Computed values

Formula	Space group	experiment	Theory	Calculated band gap [eV]
Li₂O₂ (lithium peroxide)	#189	Li2O2 (P63/mmc): optical gap 3.0 eV (powder, 295 K, UV/Vis diffuse reflectance)	HSE06	4.23
NaIn3S4	I422	-	r2SCAN+rVV10	1.62
Sr3IrI3	I4132	-	HSE06	2.04
chalcopyrite cadmium silicon phosphide	-	band gap 2.2 eV	HSE06	2.01
PtHf₃C	#123	-	r²SCAN	0.00
MnCoK₂F₆	#225	-	HSE06	4.84
Ag₂KPO₄	#121	-	HSE06	2.42
VNb₄Si₃	#140	-	r²SCAN	0.00
FeTiO₃ (iron(II) titanate)	#9	-	r2SCANh	1.65
Ca₂Na₂O₃	#109	-	PBE	2.30
Cd₃Si₁₃P₁₂Cl₁₀	#157	-	r²SCAN	1.05
AlLiSi₂O₆	#21	-	HSE06	6.85
SnLuNa	#62	-	HSE06	0.91
ScYSe₃	#10	-	r2SCAN+rVV10	1.15
ZnPb₂F₆	#148	-	HSE06	5.86
NaSrSb	F-43m	-	HSE06	2.16
SnP7	P-3	-	HSE06	2.27
PtBi4	P4/nbm	-	r2SCAN+rVV10	0.00
FeCoS₄	#14	-	r2SCAN+rVV10	0.00
PbCd2F6	Immm	-	PBE0	5.50
LiAl(SO4)2	Cm	-	PBE0	8.62
UMgRa₂O₆	#166	-	HSE06	3.76
Al₃Zn₅Li₁₂	#160	-	PBE	0.00
W₅C₄	#166	-	r²SCAN	0.00
BiCaO₂Cl	#107	-	HSE06+D3	3.40
In₅Pd₆Li₅	#2	-	r2SCAN+rVV10	0.00
Bi₂Na₃O₂F₅	#139	-	DD-r2SCANH with spin-orbit coupling	6.52
RbMnFeF6	Imma	-	PBE	0.00
CdCa₃O₄	#65	-	r²SCAN	3.30
PbFCl-type LaSeF	P4/nmm	band gap 2.3 eV (powder, diffuse reflectance)	DD-r2SCANH with spin-orbit coupling	2.37
Cs₂Pb₂C₂O₈	#12	-	r²SCAN	2.69
PdSc2O2S2	C2/m	-	GW (G0W0 from r2SCAN)	1.80